ordered ZrS0.5Se0.25Te1.25 [Pm] | r2SCAN+rVV10 (remark: doubtful: so small a gap may close between the k-points) | computed band gap 0.1 eV
TiPtSi [F-43m], -1% uniaxial strain along [001] | GW (G0W0 from PBEsol) | computed band gap 1.2 eV
ScIn2AlO6 [R3] | WC | computed band gap 2.8 eV
ordered Ge0.5Si0.5O2 [Cmmm], +3% biaxial strain in the (001) plane | HSE06@PBE | computed band gap 4.7 eV
ordered WSe1.5S0.5 [Cm], -3% biaxial strain in the (100) plane | GW (G0W0 from PBE) | computed band gap 1.3 eV
MnRu3 [R-3m] | PBE (remark: not the ground state) | computed band gap 0.0 eV
Ba2PCl [R-3m] | HSE06@PBE | computed band gap 1.8 eV
InGaN2 [P-4m2] | GW (G0W0 from PBE) | computed band gap 0.9 eV; vs measured: In0.5Ga0.5N (alloy, wurtzite, P63mc): band gap 1.75 eV (film, 295 K, optical absorption)
LiScO2 [P3m1], on the lattice of LiAlO2 | PBEsol0 | computed band gap 5.2 eV
ordered Ge0.25Si0.75O2 [C2] | PBE | computed band gap 4.5 eV
HfSi3O8 [P-4m2], at 12 GPa | AM05 | computed band gap 4.1 eV
TiSi3O8 [P-4] | optB86b-vdW | computed band gap 4.3 eV
ordered Ga0.625Al0.375N [P3m1] | HSE06@PBE | computed band gap 3.8 eV
ordered Ta1.5Nb0.5O5 [Amm2], +1.6% biaxial strain in the (001) plane | PBE0@PBE | computed band gap 5.1 eV
SnGe6Pb [P3m1] | r2SCAN | computed band gap 0.0 eV
MgSnSeTe [P-6m2], at 0.5 GPa | r2SCAN | computed band gap 0.0 eV